First-principles data

formula & space group & system & theory & remark & result & observed \\
\hline
MgGa2N2F2 & F-43m & - & PBE & - & theoretical minimum direct band gap 0.182 eV & - \\
HfPtS4 & P2/m & +2% uniaxial strain along [100], other dimensions held & PBE+D3(BJ) & - & E_strain 0.787 meV/atom; σ (uniaxial, tension positive) 0.730 GPa & - \\
Cd2SSe & P3m1 & -1.5% biaxial strain in the (11-20) plane & PBE & without LO-TO splitting & maximum zone-center phonon frequency (no LO-TO splitting) 254 cm⁻¹ & - \\
rhombohedral W4Cr & No. 166 & under biaxial strain of -1% in the (11-20) plane & r²SCAN & - & volume 14.8 Å3/atom & - \\
hexagonal TiPdGe & No. 189 & under uniaxial strain of -1% in the [11-20] direction & PBEsol & - & c 3.709 Å; density ρ 8.261 g cm⁻³; mean NN distance 2.539 Å; minimum first-shell distance around Pd 2.454 Å; maximum first-shell bond length around palladium 2.507 Å; mean transverse normal strain 0.362 % & unstrained TiPdGe (P-62m): a = 6.603, c = 3.7 Å (293 K, diffraction) \\
MgSiO3 & R3c & -2.4% uniaxial strain along [1-100] & rigid-ion Morse (force field) & - & E_strain 4.824 meV/atom; σ (uniaxial, tension positive) -7.401 GPa & - \\
tetragonal SrPdO2 & No. 123 & under biaxial strain of +2% in the (100) plane & AM05 & - & density of states within about 0.2 eV of the Fermi energy 0.544 states/eV per atom; mean carrier speed at the Fermi energy 2.581 10⁵ m/s & - \\
CaSrHf2O6 & P4/mmm & at 3 GPa & PET-OMat-S (machine-learned potential) & - & volume 13.7 Å3/atom & - \\
tetragonal silver indium ditelluride & No. 115 & external pressure of 1.5 GPa & PBEsol & without LO-TO splitting & maximum zone-center phonon frequency (no LO-TO splitting) 186 cm⁻¹ & AgInTe2 (I-42d) at ambient pressure: highest zone-centre phonon 168 cm⁻¹ (far-infrared reflectivity) \\
B2 ruthenium monosilicide & - & - & RPBE & - & theoretical E_gap 0.00 eV & RuSi (P213): band gap 0.31 eV (activated resistivity) \\
CuRh2O4 & Fd-3m & +0.75% uniaxial strain along [110] & PBEsol & - & magnetic moment 0.11 μB per atom & - \\
trigonal HgZnSeTe & No. 156 & - & PET-MAD-S 1.6 (machine-learned potential) & - & Hill shear modulus 18.50 GPa; aggregate Young's modulus Y (VRH) 49.07 GPa; elastic stiffness constant C11 71.70 GPa; elastic stiffness constant C12 35.95 GPa; elastic stiffness constant C13 28.80 GPa; elastic stiffness constant C33 94.06 GPa & - \\
rhombohedral manganese monoselenide & No. 166 & - & HSEsol & - & theoretical E_gap 2.14 eV & MnSe (NaCl type, Fm-3m): band gap 2.5 eV \\
VNbC2 & P-6m2 & -1.5% biaxial strain in the (0001) plane & PBE & - & a-axis length 2.919 Å; c 5.560 Å; density ρ 6.795 g cm⁻³; mean NN distance 2.158 Å; minimum first-shell distance around V 2.130 Å; maximum first-shell bond length around vanadium 2.130 Å & - \\
rhombohedral InGa2P3 & No. 146 & - & GFN1-xTB (tight binding) & - & volume 23.4 Å3/atom & - \\
K2AgAsI6 & Fm-3m & at 2 GPa & PBE & - & volume 37.2 Å3/atom & - \\
orthorhombic Si2GeO6 & No. 21 & - & PBEsol & doubtful & mh* (harmonic average over directions) 2.992 m_0 & - \\
TiAg & Pm-3m & on the lattice of MgAg & PBE & - & density of states within about 0.2 eV of the Fermi energy 0.928 states/eV per atom; mean carrier speed at the Fermi energy 2.837 10⁵ m/s; electron spin polarization in an energy window around EF 11.15 %; maximum local spin moment 0.673 Bohr magnetons & - \\
monoclinic AlVAs2I2 & No. 8 & - & LDA & - & magnetic moment 0.00 μB per atom & - \\
In2GaAlSe6 & - & 2D sheet, +6% in-plane biaxial strain & PBEsol & - & me* 0.35 m_0 & - \\
hexagonal W3MoTe8 & No. 187 & - & rVV10 & - & density ρ 8.679 g cm⁻³; mean NN distance 2.767 Å; a-axis length 3.597 Å; c 28.49 Å; ⟨d⟩ from the Te site to its 3 NNs 2.767 Å & - \\
monoclinic GeSn2N4 & No. 6 & - & PBE & - & ⟨d⟩ from the Sn site to its 4 NNs 2.056 Å & - \\
Mo3InTe3 & P63/m & +3% biaxial strain in the (0001) plane & PET-OMAD-S (machine-learned potential) & - & volume 26.1 Å3/atom & - \\
monoclinic W3NbS4Te4 & No. 6 & +2.4% biaxial strain in (010), no Poisson relaxation & r2SCAN+rVV10 & - & density of states within about 0.4 eV of the Fermi energy 0.342 states/eV per atom & - \\
Rb3PBr6 & Fm-3m & - & PBE & - & mh* (harmonic average over directions) 1.136 m_0 & - \\
Cd4HgSe5 & R3m & - & PBEsol & - & volume 28.4 Å3/atom & - \\
monoclinic Cd3Zn5S5Se3 & No. 8 & under uniaxial strain of +0.8% in the [010] direction & PBE & - & a-axis length 27.42 Å; b-axis lattice constant 4.054 Å; c 7.020 Å; density ρ 4.663 g cm⁻³; mean NN distance 2.430 Å; minimum first-shell distance around Cd 2.543 Å & - \\
orthorhombic KNaNiF4 & No. 42 & under biaxial strain of +1% in the (110) plane & r²SCAN & - & a-axis length 5.628 Å; b-axis lattice constant 5.529 Å; c 12.53 Å; density ρ 3.353 g cm⁻³; mean NN distance 2.120 Å; minimum first-shell distance around K 2.467 Å & - \\
orthorhombic molybdic anhydride & No. 63 & +2.4% [100]/[001] shear strain & rev-vdW-DF2 & - & E_strain 1.733 meV/atom; tangential stress 1.815 GPa & - \\
monoclinic gallium sesquiselenide & - & under biaxial strain of -0.5% in the (100) plane & HSE06@PBE & - & theoretical E_gap 1.81 eV & unstrained Ga2Se3 (β, Cc): band gap 1.98 eV (300 K, electrical) \\
monoclinic Ba2Bi2O5 & No. 14 & - & PBE & - & formation enthalpy -1.94 eV per atom & - \\
orthorhombic Mg2CdWO6 & No. 44 & - & LAK & doubtful & mh* (harmonic average over directions) 1.261 m_0 & - \\